First-principles data

hexagonal strontium nickelate [#194], (10-10) face by HSE06, as a correction to r2SCAN+U+rVV10 (remark: the crystal distorts in a learned potential) → IP (HSE06) 5.53 eV, E_vac − E_CBM (HSE06, most stable face) 2.50 eV
dimagnesium tricarbide [#12] by the study of doping limits (r2SCAN, against HSE06's band edges) → n-type doping limit below the conduction band minimum 0.112 eV, p-type doping limit above the VBM 0.32 eV
CuAl2-type Ta2Ni [I4/mcm], (001) surface, no spin by r²SCAN → specific surface energy 3.0 J/m2
Cr3Ir7 [C2/m] by r²SCAN → volume per atom 14 Å3/atom
MgSiSb2 [#122] by r2SCAN+rVV10 → incompressibility 50 GPa
AgSb2Te3Cl [P21/m], (210) surface, slab: large by r²SCAN → ΔE_ads(CO) at the r²SCAN level -0.36 eV
AuCsTe [#51], (0 1 0) face by r2SCAN+rVV10 → specific surface energy 0.3 J/m2
Ru4W11 [#136] by r²SCAN → incompressibility 323 GPa
CoUGe [#62], (1 0 1) face by RPBE → H adsorption energy (RPBE) -0.46 eV, RPBE adsorption energy of OH -1.51 eV, E_ads(H) − E_ads(OH) (RPBE) 1.04 eV
WVHf [#74], (0 3 1) face by r²SCAN → specific surface energy 2.9 J/m2
Hf2Ge [#140], (1 0 1) face by r²SCAN → specific surface energy 2.1 J/m2
Ir2Ca13 [#2] by r²SCAN → shear modulus of elasticity 12 GPa, elastic modulus 29 GPa
AlNa3Te3 [#14] by r2SCAN+rVV10 → magnetic moment per atom 0.0 μB/atom
monoclinic gadolinium molybdate by r2SCAN+U → equilibrium crystal shape (ECS) elongation 1.33, flatness of the minimum-surface-energy crystal shape 1.13, Wulff area fraction of the main facet family 36 %, area-weighted mean surface energy from the Wulff construction 0.56 J/m2, energy of formation of a 5 nm nanocrystal -2.541 eV atom⁻¹, sphericity of the Wulff shape 0.91
ordered Mg0.5Cd0.5Se [#115], As_{Se} center by the study of a defect (r2SCAN+rVV10, along one configuration coordinate) → full width at half-maximum (FWHM) of the defect-related PL band at room temperature 0.37 eV, total Huang-Rhys (HR) factor of the defect centre 15.7
chalcopyrite copper indium selenide [#122], non-spin-polarized by r2SCAN+rVV10 → calculated VBM–CBM gap 0.0 eV [lab value: CuInSe2 (chalcopyrite, I-42d): band gap = 1.04 eV (single crystal, 300 K, spectroscopic ellipsometry)]
Ag3Zr2 [#129] by r2SCAN+rVV10 → shear modulus of elasticity 48 GPa, elastic modulus 129 GPa
UNb2O7 [Cmcm], (111) surface by r²SCAN → specific surface energy 0.8 J/m2
δ′-niobium mononitride, S_{i} center by r²SCAN → binding energy for single-S insertion -8.18 eV, volume change on inserting one S atom 21.4 Å3, net spin moment change of the simulation cell after inserting one sulfur atom 0.00 μB
InBi2O4F [#10] by HSE → calculated VBM–CBM gap 2.5 eV
beta-Ni2As2O7 [C2/m] by r2SCAN+U → shear modulus of elasticity 55 GPa, elastic modulus 145 GPa
InZnKSe3 [#63], elements: metals by r²SCAN → minimum site-exchange energy of two unlike atoms 0.57 eV
Ti4FeMgO10 [#38], (0 1 0) face by r2SCAN+U → Ead of H2O on a metal(loid) cation -1.02 eV, Ead of CO on a metal(loid) cation -0.39 eV, adsorption energy difference (CO minus H2O) at a metal or metalloid cation site 0.63 eV
Ti5Te8 [C2/m], (20-1) surface by r²SCAN → work function 4.2 eV